DFT results

r²SCAN+U gives NiO(OH) (Pmn2₁, #31) a largest atomic moment of 1.17 μB, a magnetisation of 0.39 T, a size of the spin polarisation at Fermi level of 100 % and a lead of parallel spins over the best other order of 56 meV per magnetic atom.

r²SCAN predicts that UNi (Fd-3m, #227) has a largest atomic moment of 1.60 μB, a magnetisation of 0.74 T, a size of the spin polarisation at Fermi level of 87 % and a lead of parallel spins over the best other order of 55 meV per magnetic atom.

r²SCAN+U predicts that Li₂FeSiO₄ (I-42m, #121) has a largest atomic moment of 3.36 μB, a magnetisation of 0.00 T and a lead of parallel spins over the best other order of -3 meV per magnetic atom.

r²SCAN gives Fe₂Co₄GaSi (I4₁/amd, #141) a largest atomic moment of 3.01 μB, a magnetisation of 1.44 T, a size of the spin polarisation at Fermi level of 100 % and a lead of parallel spins over the best other order of 302 meV per magnetic atom.

r²SCAN+U gives Ba₃La₂Fe₃O₁₂ (P1, #1) a largest atomic moment of 3.72 μB and a magnetisation of 0.51 T.

r²SCAN+U gives 3R-AgFeO₂ a largest atomic moment of 4.00 μB and a magnetisation of 0.00 T.

r²SCAN predicts that Heusler Ni₂MnSn has a largest atomic moment of 3.84 μB, a magnetisation of 0.95 T, a size of the spin polarisation at Fermi level of 22 % and a lead of parallel spins over the best other order of 83 meV per magnetic atom. Measurements on Ni2MnSn (Fm-3m) find a saturation magnetisation of 0.754 T (full Heusler, approximate value).

r²SCAN+U gives BaNi₂F₇ (R-3m, #166) (remark: the magnetic order is undecided) a largest atomic moment of 1.74 μB, a magnetisation of 0.25 T and a lead of parallel spins over the best other order of 0.0 meV per magnetic atom.

r²SCAN+U predicts that ScCrF₆ (R32, #155) has a largest atomic moment of 2.40 μB, a magnetisation of 0.00 T and a lead of parallel spins over the best other order of -7 meV per magnetic atom.

r²SCAN gives Mn₄Co₃GaC (I4mm, #107) a largest atomic moment of 2.96 μB, a magnetisation of 1.91 T, a size of the spin polarisation at Fermi level of 10 % and a lead of parallel spins over the best other order of 33.2 meV per magnetic atom.

r²SCAN predicts that Th₂UO₆ (Immm, #71) has a largest atomic moment of 1.70 μB and a magnetisation of 0.00 T.

GGA-PBE gives RbNa7Co2O6 (C2/m) a largest atomic moment of 2.16 μB, a magnetisation of 0.00 T and a lead of parallel spins over the best other order of -12 meV per magnetic atom.

r²SCAN gives Gd₃InC (Pm-3m, #221) a largest atomic moment of 7.00 μB, a magnetisation of 0.00 T, a size of the spin polarisation at Fermi level of 0.0 % and a lead of parallel spins over the best other order of -15 meV per magnetic atom.

r²SCAN gives FeAl₃O₆ (R3, #146) a largest atomic moment of 3.86 μB, a magnetisation of 0.00 T and a lead of parallel spins over the best other order of -1 meV per magnetic atom.

r²SCAN predicts that Cu₃Zr₂F₁₇ (R-3m, #166) has a largest atomic moment of 1.20 μB, a magnetisation of 0.00 T and a lead of parallel spins over the best other order of -74 meV per magnetic atom.

r²SCAN+rVV10 predicts that Na₂LiGdBr₆ (R3, #146) (remark: the magnetic order is undecided) has a largest atomic moment of 6.97 μB, a magnetisation of 0.28 T and a lead of parallel spins over the best other order of 0.0 meV per magnetic atom.

r²SCAN+U predicts that LiCo₂(PO₄)₂ (C2, #5) has a largest atomic moment of 2.86 μB, a magnetisation of 0.00 T and a lead of parallel spins over the best other order of -12 meV per magnetic atom.

r²SCAN+U predicts that MnSeO3·H2O (Ama2) has a largest atomic moment of 4.23 μB, a magnetisation of 0.00 T and a lead of parallel spins over the best other order of -4.8 meV per magnetic atom.

r²SCAN predicts that K₄NiO₄ (P-1, #2) has a largest atomic moment of 1.99 μB, a magnetisation of 0.00 T and a lead of parallel spins over the best other order of -5 meV per magnetic atom.

r²SCAN predicts that Ca6Ni7 (R-3m) (remark: the magnetic order is undecided) has a largest atomic moment of 0.30 μB, a magnetisation of 0.02 T, a size of the spin polarisation at Fermi level of 15 % and a lead of parallel spins over the best other order of 0.0 meV per magnetic atom.

r²SCAN predicts that Hf₄Co₂In₄Sn (P2/m, #10) has a largest atomic moment of 1.04 μB, a magnetisation of 0.00 T, a size of the spin polarisation at Fermi level of 0.0 % and a lead of parallel spins over the best other order of -35 meV per magnetic atom.

r²SCAN gives SrLaTiO4 (P4/nmm) a largest atomic moment of 0.36 μB, a magnetisation of 0.00 T, a size of the spin polarisation at Fermi level of 0.0 % and a lead of parallel spins over the best other order of -7 meV per magnetic atom.

r²SCAN gives La₂MnSiN₄ (P222₁, #17) a largest atomic moment of 3.43 μB, a magnetisation of 0.00 T and a lead of parallel spins over the best other order of -233 meV per magnetic atom.

r²SCAN predicts that Ca₂CuFeO₃S (P4/nmm, #129) has a largest atomic moment of 3.59 μB, a magnetisation of 0.00 T and a lead of parallel spins over the best other order of -283 meV per magnetic atom. Experiment gives Ca2CuFeO3S (P-42m) an ordered moment of 3.78 μB (for Fe, 8 K, neutron powder diffraction).

r²SCAN predicts that K₃ReH₆ (Fm-3m, #225) has a largest atomic moment of 0.68 μB, a magnetisation of 0.00 T and a lead of parallel spins over the best other order of -135 meV per magnetic atom.

r²SCAN predicts that Zr₅Fe₂H₁₂ (Cmmm, #65) has a largest atomic moment of 1.75 μB, a magnetisation of 0.00 T, a size of the spin polarisation at Fermi level of 0.0 % and a lead of parallel spins over the best other order of -78 meV per magnetic atom.

r²SCAN+U predicts that Sr₂Fe₂O₅ (Fdd2, #43) has a largest atomic moment of 3.76 μB, a magnetisation of 0.00 T and a lead of parallel spins over the best other order of -98.6 meV per magnetic atom. When Sr2Fe2O5 (Pnma) is measured, the ordered moment is 4.5 μB (for Fe, 77 K).

r²SCAN predicts that V2CrBC2 (Cmcm) has a largest atomic moment of 1.66 μB, a magnetisation of 0.00 T, a size of the spin polarisation at Fermi level of 0.0 % and a lead of parallel spins over the best other order of -95 meV per magnetic atom.

r²SCAN predicts that KLa₂Te₂ (P4/nmm, #129) has a largest atomic moment of 0.03 μB, a magnetisation of 0.02 T, a size of the spin polarisation at Fermi level of 6 % and a lead of parallel spins over the best other order of 8 meV per magnetic atom.

r²SCAN predicts that CsBa₂Cr₂F₁₁ (I4/mmm, #139) has a largest atomic moment of 2.38 μB, a magnetisation of 0.00 T and a lead of parallel spins over the best other order of -13 meV per magnetic atom.

r²SCAN+U gives SrYMnFeO6 (P-1) a largest atomic moment of 3.92 μB, a magnetisation of 0.83 T and a lead of parallel spins over the best other order of 5 meV per magnetic atom.

GGA-PBE predicts that Eu₂O₂Br (C2/m, #12) has a largest atomic moment of 6.30 μB, a magnetisation of 1.43 T, a size of the spin polarisation at Fermi level of 100 % and a lead of parallel spins over the best other order of 1 meV per magnetic atom.